[r²SCAN+D4] CaSi2B2O8 (Pnma): mean atomic volume = 10.4 A^3/atom; vs expt.: volume = 10.45 Å³/atom (298 K, diffraction)
[LAK] Heusler Co2TiSn: mean atomic volume = 14.7 A^3/atom; vs expt.: volume = 13.91 Å³/atom (diffraction)
[DFT-HSE06] α-Bi2Mo3O12: mean atomic volume = 14.6 A^3/atom; vs expt.: volume = 14.13 Å³/atom (296 K, diffraction)
[PBE+D3] CrVO4-type InVO4: mean atomic volume = 13.8 A^3/atom; vs expt.: volume = 13.53 Å³/atom (diffraction)